Calculated properties

Formula	Symmetry	System	Method	Remark	Result	measured
CoNi2S4	Fddd, #70	-	r2SCAN	-	density of states within about 0.4 eV of the Fermi level 0.482 states/eV per atom	-
Ti3SnSe8	P-3m1	-	LDA	-	density of states within about 0.4 eV of the Fermi level 0.381 states/eV per atom	-
W3Mo	P2/m	neutral Mo vacancy, 32-atom cell	PBEsol	-	density of states within about 0.4 eV of the Fermi level 0.528 states/eV per atom	-
IrPt	R-3m, #166	-	PBEsol	-	density of states within about 0.4 eV of the Fermi level 1.292 states/eV per atom	-
C14 HfAl2	P6_3/mmc, #194	neutral vacancy on the Hf sublattice, 36-atom simulation cell	PBE	doubtful: the average over energy may be far from the value at the Fermi level itself, and can even change the other way	density of states within about 0.4 eV of the Fermi level 0.363 states/eV per atom	-
AgSbI4	P3m1, #156	As at the Sb position, 1 of 4 replaced	PBEsol+D3(BJ)	doubtful: the average over energy may be far from the value at the Fermi level itself, and can even change the other way	density of states within about 0.4 eV of the Fermi level 0.467 states/eV per atom	-
NbMoSi3C5	Cm, #8	-	vdW-DF-cx	-	density of states within about 0.4 eV of the Fermi level 0.497 states/eV per atom	-
nickel monoaluminide (NiAl)	R-3m, #166	-	LDA	-	density of states within about 0.4 eV of the Fermi level 0.514 states/eV per atom	-
SnPt2Se6	P-3m1, #164	-	SCAN	-	density of states within about 0.4 eV of the Fermi level 0.108 states/eV per atom	-
manganese ditelluride (MnTe2)	Pa-3, #205	-	PBE	not the ground state	density of states within about 0.4 eV of the Fermi level 0.780 states/eV per atom; spin polarisation near the Fermi level -71.00 %; largest spin moment on one atom 1.217 μB	ordered moment = 4.28 μB (for Mn, at 4 K)
TiTaNb2N4	P3m1, #156	neutral vacancy on the Ta sublattice, 32-atom simulation cell	rev-vdW-DF2	-	density of states within about 0.4 eV of the Fermi level 0.380 states/eV per atom	-
ZrTiN2	C2/m, #12	Nb at the Zr position, 12.5% Nb doping	PBEsol	-	density of states within about 0.4 eV of the Fermi level 0.410 states/eV per atom	-
CuZnSe2	R3m, #160	P at the Se position (next to 3 Cu and 1 Zn), 25% P doping	PW91	-	density of states within about 0.4 eV of the Fermi level 0.531 states/eV per atom	-
molybdenum phosphide (MoP)	P3m1, #156	S at the P position, 1 of 18 replaced	rev-vdW-DF2	-	density of states within about 0.4 eV of the Fermi level 0.368 states/eV per atom	-
Pt3Bi2S2	I2_13, #199	Br at the S position, 1 of 8 replaced	revPBE	-	density of states within about 0.4 eV of the Fermi level 0.262 states/eV per atom	-
NbMoS2Se2	P-6m2, #187	P at the S position, 1 of 8 replaced	r2SCAN+D3(BJ)	doubtful	density of states within about 0.4 eV of the Fermi level 0.400 states/eV per atom	-
TaW2MoN4	P-3m1, #164	Nb at the Ta position, 1 of 4 replaced	r2SCAN+rVV10	-	density of states within about 0.4 eV of the Fermi level 0.413 states/eV per atom	-
C15 LaRu2	-	-	AM05	-	density of states within about 0.4 eV of the Fermi level 1.469 states/eV per atom	-
NbSiC2	P3m1, #156	-	r2SCAN	-	density of states within about 0.4 eV of the Fermi level 0.339 states/eV per atom	-
NiCo2Ge2	P3m1, #156	-	LDA	-	density of states within about 0.4 eV of the Fermi level 0.882 states/eV per atom	-
α-zirconium monosilicide	Pnma, #62	-	LDA	-	density of states within about 0.4 eV of the Fermi level 0.320 states/eV per atom	-
WMoGeSi3	P4mm, #99	-	PBE	-	density of states within about 0.4 eV of the Fermi level 0.165 states/eV per atom	-
BaPtZnGa	R3m	neutral Ba vacancy, 32-atom cell	r2SCAN	doubtful	density of states within about 0.4 eV of the Fermi level 0.416 states/eV per atom	-
SnSi2Ge3	P3m1, #156	P at the Ge position (next to 3 Si and 1 Sn), 8.33% P doping	PBE	doubtful: the average over energy may be far from the value at the Fermi level itself, and can even change the other way	density of states within about 0.4 eV of the Fermi level 0.173 states/eV per atom	-